DFT results

At the r²SCAN level, ZrSrP2O8 in C2/m shows a computed smallest direct gap of 4.709 eV. According to PBEsol, Ba2OS in R-3m has a computed smallest direct gap of 1.983 eV. In experiments on SnCdP2 (I-42d), the band gap is 1.17 eV. According to HSE06, chalcopyrite SnCdP2 has a computed smallest direct gap of 1.183 eV. According to TASK, Au2SrSiS3Se in P1 has a computed smallest direct gap of 2.372 eV. According to PBE0+SOC, Ca2TeI2 in R-3m has a computed smallest direct gap of 4.799 eV. According to evGW@r²SCAN, Li3BrICl in Cc ((100)-plane biaxial strain: +1.5%) has a computed smallest direct gap of 7.599 eV. According to HISS, In2BiKI5Cl in P1 has a computed smallest direct gap of 3.111 eV, a hole mass (harmonic mean over directions) of 1.751 m_e, a shear modulus (Hill average) of 2.21 GPa, a Young's modulus (Hill average) of 6.18 GPa, a Poisson's ratio (Hill average) of 0.398 and a longitudinal speed of sound in a polycrystal of 1.766 km/s. In the lab, unstrained IrTiSb (F-43m) shows a smallest direct gap of 2.4 eV (powder, diffuse reflectance). At the DD-RSH-CAM level, half-Heusler IrTiSb in F-43m (+1.2% [110] uniaxial strain) shows a computed smallest direct gap of 2.326 eV. At the HSE06 level, BiYRa2O6 in C2/m shows a computed smallest direct gap of 3.624 eV. According to TPSSh, SnTiZrS6 in P3m1 (+1% [11-20] uniaxial strain) has a computed smallest direct gap of 1.137 eV. According to revPBE0, AuLaO2 in R-3m has a computed smallest direct gap of 4.742 eV. According to HSE06, Al3As2Sb in Cmc21 (fixed Ga3As2Sb cell) has a computed smallest direct gap of 1.925 eV. At the HSE06 level, Mg3BN3 in P4/mmm (uniaxial [110] strain of +2.4%, laterally clamped) shows a computed smallest direct gap of 1.346 eV. At the HSE06 level, Zn3Cd4S5Te2 in R3m ((0001) plane strained biaxially by +1%, remaining dimensions unchanged) shows a computed smallest direct gap of 0.513 eV, an energy relative to the unstrained cell of 1.898 meV/atom and a mean in-plane stress, positive in tension of 1.159 GPa. According to r²SCAN+rVV10, YPSe4 in P-1 (at a pressure of 0.5 GPa) has a computed smallest direct gap of 1.617 eV. According to HSE06, RbAsCl3F in P1 (-3% biaxial strain in the (001) plane) has a computed smallest direct gap of 4.883 eV.